{"compound": "(110)-oriented tetragonal Y₅Sb₄S surface", "space_group": "I4/m", "system": "YSb-terminated, with Sb beneath", "method": "r2SCAN+rVV10", "work function [eV]": 3.90}
{"compound": "La3AlVS7", "space_group": "P63", "system": "(10-10) surface, ending in S over S and La, from the bulk band edges", "method": "DFT (r2SCAN)", "ionization energy [eV]": 4.80}
{"compound": "monoclinic Co₂TaS₃", "space_group": "P2₁/m", "method": "r2SCAN+rVV10", "exfoliation energy [meV/Å²]": 22.9, "exfoliation energy [meV/atom]": 70, "layer work function [eV]": 4.84, "layer thickness between outermost nuclei [Å]": 3.32, "layer spacing in the crystal [Å]": 5.76}
{"compound": "Ag2PdSnF8", "space_group": "P-1", "system": "(110) surface, ending in F over F and F", "method": "DFT (r2SCAN)", "computed gap at face [eV]": 1.33}
{"compound": "TaMn2B4", "space_group": "Immm", "system": "(011) surface, ending in Ta over Mn", "method": "DFT (r2SCAN)", "work function [eV]": 4.13}
{"compound": "anatase (titania)", "system": "Al_Ti-Mg_Ti pair", "method": "DFT (r2SCAN)", "remark": "the host may rearrange around Al_Ti–Mg_Ti(0); the host may rearrange around Mg_Ti(+1)", "binding energy (positive if they attract) (Al_Ti(-1) + Mg_Ti(+1) → Al_Ti–Mg_Ti(0)) [eV]": 1.25}
{"compound": "orthorhombic CaZr₂TeO₈", "space_group": "Cmmm", "system": "point defect Li_Ca", "method": "hybrid DFT (HSE06)", "transition level above valence band (+1/-1) [eV]": 0.83, "transition level below conduction band (+1/-1) [eV]": 3.11}
{"compound": "(010)-oriented triclinic vanadyl difluoride surface", "space_group": "P1", "system": "terminated by 2 O, with VF beneath and, on the other side, F-terminated, with F and V₂OF beneath", "method": "r2SCAN+U", "mean surface energy [J/m²]": 0.64, "filled surface states above valence top [eV]": 0.35, "mean tensile surface stress averaged over directions [N/m]": -0.3}
{"compound": "wurtzite gallium(III) nitride", "space_group": "P6₃mc", "system": "O_N-Zn_Ga pair", "method": "hybrid DFT (HSE06)", "remark": "shallow levels aren't counted", "only stable charge [e]": 0}
{"compound": "MnPdSi", "space_group": "P-62m", "system": "(20-21) surface, ending in half a plane of Pd over MnSi, pattern: 2 of 2 that end so", "method": "DFT (r2SCAN)", "surface energy [J/m2]": 1.46}
{"compound": "(210)-oriented cubic InAl₃P₄ surface", "space_group": "P-43m", "system": "terminated by In (out of InAl), with P, half a plane of Al and P beneath, from the bulk band edges", "method": "hybrid DFT (HSE06)", "electron affinity [eV]": 2.99}
{"compound": "beta-HfNBr", "space_group": "R-3m", "method": "r2SCAN+rVV10", "volume [Å³/atom]": 18.3, "experimental value": "HfNBr (Pmmn): volume 21.12 Å³/atom (diffraction)"}
{"compound": "α-quartz silicon dioxide", "space_group": "P3₂21", "system": "C_Si-Cuᵢ pair", "method": "hybrid DFT (HSE06)", "remark": "the host may rearrange around C_Si–Cu_i(-1); C_Si–Cu_i can rearrange into a lower defect", "net spin moment (charge -1) [μB]": 0}
{"compound": "4H-silicon carbide", "system": "migration of the Pt interstitial, charge state 0", "method": "DFT (r2SCAN)", "migration barrier (within the (0 0 1) plane) [eV]": 0.87, "upper bound on the migration barrier (in all three dimensions) [eV]": 2.44}
{"compound": "(110)-oriented orthorhombic GaNb₃O₉ surface", "space_group": "Pmc2₁", "system": "terminated by 2 O, with Ga and O beneath", "method": "DFT (r2SCAN)", "outer atoms move out from slab middle (O) [Å]": 0.08}
{"compound": "(11-1)-oriented monoclinic Cu₂InGaTe₂Se₂ surface", "space_group": "C2", "system": "Cu-terminated, with Te beneath, from the bulk band edges", "method": "hybrid DFT (HSE06)", "ionization energy [eV]": 5.22}
{"compound": "TaMoO4", "space_group": "I41md", "system": "(100) surface, ending in O over TaMoO2", "method": "r2SCAN+U", "outer atoms move out from slab middle (O) [Å]": -0.09}
{"compound": "beta-silicon nitride", "system": "Hf_Si-V_Si pair", "method": "hybrid DFT (HSE06)", "remark": "the host may rearrange around Hf_Si–v_Si(-2); Hf_Si–v_Si(-4) may not be converged; Hf_Si–v_Si can rearrange into a lower defect", "transition level above valence band (-2/-4) [eV]": 2.82, "transition level below conduction band (-2/-4) [eV]": 2.96}
{"compound": "NaGa(NH2)4", "space_group": "P21/c", "system": "(010) surface, ending in 2 H (out of N6H4) over N (out of NaGaNH2), 2 H, H, NaGaH2 (out of NaGaNH2), H, N6H2 (out of N6H4), H and NaGaNH2", "method": "r2SCAN+rVV10", "filled surface states above valence top [eV]": 0.85, "tensile surface stress averaged over directions [N/m]": 0.1}
{"compound": "TlDyTe2", "space_group": "R-3m", "system": "(10-14) surface, ending in Te over TlDy, from the bulk band edges", "method": "hybrid DFT (HSE06)", "remark": "4f levels left out", "ionization energy [eV]": 4.06}
{"compound": "zinc blende ZnSe", "system": "migration of the Ag interstitial, charge state +1", "method": "hybrid DFT (HSE06)", "remark": "this method missed its lab check", "migration barrier (in all three dimensions) [eV]": 0.34}
{"compound": "pyrite-type GeN₂", "system": "point defect V_N", "method": "hybrid DFT (HSE06)", "transition level above valence band (-1/-3) [eV]": 2.91, "transition level below conduction band (-1/-3) [eV]": 0.95}
{"compound": "(001)-oriented monoclinic La₂MoN₄ surface", "space_group": "P2₁/c", "system": "LaN-terminated, with N beneath, from the bulk band edges", "method": "DFT (r2SCAN)", "electron affinity [eV]": 1.35}
{"compound": "(001)-oriented monoclinic Cu₂(PO₄)F surface", "space_group": "C2/c", "system": "terminated by half a plane of Cu, with OF, 2 O, Cu, O, P, P, O, Cu, 2 O, OF, 2 Cu and OF beneath, from the bulk band edges", "method": "DFT (r2SCAN)", "electron affinity [eV]": 5.87}
{"compound": "tetragonal Sr₂GaNbO₆", "space_group": "I4/m", "system": "point defect V_Nb", "method": "DD-RSH-CAM", "transition level above valence band (+3/+2) [eV]": 1.56, "transition level below conduction band (+3/+2) [eV]": 4.56, "transition level above valence band (-1/-5) [eV]": 2.72, "transition level below conduction band (-1/-5) [eV]": 3.40}
{"compound": "Mg4SnSe6", "space_group": "Cc", "system": "Sb on Sn's site", "method": "DD-RSH-CAM", "remark": "further charges may be stable", "transition level above valence band (+1/-1) [eV]": 2.34, "transition level below conduction band (+1/-1) [eV]": 0.99}
{"compound": "orthorhombic LaCuHf₂N₄", "space_group": "Cmcm", "system": "point defect Al_Hf", "method": "r2SCAN with HSE06 band edges", "transition level above valence band (0/-1) [eV]": 0.00, "transition level below conduction band (0/-1) [eV]": 1.00}
{"compound": "(21-34)-oriented rhombohedral In₆SbO₁₂ surface", "space_group": "R-3", "system": "terminated by InO₃ (out of In₄SbO₆), with InO (out of InO₃), 2 O (out of InO₃), In₃SbO₃ (out of In₄SbO₆) and InO₃ beneath", "method": "DFT (r2SCAN)", "tensile surface stress averaged over directions [N/m]": 0.3}
{"compound": "monoclinic Pb₂HgO₂Cl₂", "space_group": "C2/m", "method": "r2SCAN+rVV10", "layer electron affinity [eV]": 2.95, "layer thickness between outermost nuclei [Å]": 4.31, "layer spacing in the crystal [Å]": 6.57, "shortest contact between layers [Å]": 3.39}
{"compound": "rhombohedral Sn₂SbTe", "space_group": "R3m", "method": "r2SCAN+rVV10", "computed band gap [eV]": 0.00}
{"compound": "(02-3)-oriented triclinic Ge₇Si₂₅ surface", "space_group": "P1", "system": "Ge₅Si₁₁-terminated, with Ge₂Si₁₄ beneath, from the bulk band edges", "method": "DFT (r2SCAN)", "electron affinity [eV]": 4.29}
{"compound": "C14 TiCr2", "space_group": "P63/mmc", "system": "(10-11) surface, ending in half a plane of Cr over TiCr", "method": "DFT (r2SCAN)", "tensile surface stress averaged over directions [N/m]": 2.9}